Simulation summary

| crystal | symmetry | case | functional | remark | result | measured |
|---|---|---|---|---|---|---|
| Mo1 O6 W1 | I4/mmm, #139 | - | DFT (PBEsol) | - | a-axis length 5.369 Å; unit cell dimension c 15.22 Å; volumetric mass density 5.689 g/cc; mean NN distance 1.876 Å; minimum first-shell distance around W 1.856 Å; longest W–X distance (X = first-shell neighbor) 1.924 Å | - |
| Al2 C1 O1 Zr4 | P-3m1, #164 | - | DFT (PBE) | doubtful: it includes the strain energy of another functional's geometry | ΔE_f -1.07 eV/atom | - |
| C3 N5 Zr8 | C2/m, #12 | ordered, space group C2/m, 29% unlike pairs | PET-OMat-S (machine-learned potential) | - | volume 12.5 Å³/atom | - |
| Al6 As2 P1 Sb3 | Cm, #8 | +0.75% shear, axes [100] and [010] | HSE06@PBE | - | calculated smallest direct gap 1.060 eV | - |
| Ca1 O6 Sr1 Ti2 | Fm-3m, #225 | - | DFT (PBEsol) | - | ΔE_f -3.22 eV/atom | - |
| Mo1 S8 W3 | Imm2, #44 | - | r2SCAN+rVV10 | - | calculated VBM–CBM gap 0.93 eV | Mo0.25W0.75S2 (alloy, P63/mmc): band gap = 2.27 eV (1 layer, 300 K, scanning tunnelling spectroscopy) |
| La1 Pb1 Sn2 | P4/mmm, #123 | - | DFT-LDA | - | N(E) within ~0.2 eV of E_F 0.665 states/eV per atom | - |
| Pb1 Se1 | - | nanosheet | DFT (PBEsol) | - | m_h* (harmonic average over directions) 0.113 mₑ | - |
| BaCdF2Cl2 | R-3m | - | DFT (PBEsol) | - | calculated smallest direct gap 3.220 eV | - |
| O2 Ti1 | Fd-3m, #227 | - | GFN1-xTB (tight binding) | - | volume 21.2 Å³/atom | O2 Ti1 (P42/mnm): volume = 10.40 Å³/atom (diffraction) |
| bcc Nb | - | - | DFT-LDA | - | bulk modulus B_0 190 GPa | bulk modulus = 170 GPa (bcc) |
| Ge3 Hf3 N8 | P-6, #174 | - | PET-OMat-S (machine-learned potential) | - | elastic constant C44 25.90 GPa; isotropic Poisson ratio (VRH) 0.386; polycrystalline longitudinal sound velocity 5.224 km s⁻¹; transverse elastic wave velocity in the polycrystal 2.254 km s⁻¹; Debye temperature from elastic constants 307.9 K | - |